Calculated properties

cubic GeSe | PBE+SOC | bulk modulus 59 GPa [experiment: GeSe (Pnma): bulk modulus = 37.9 GPa]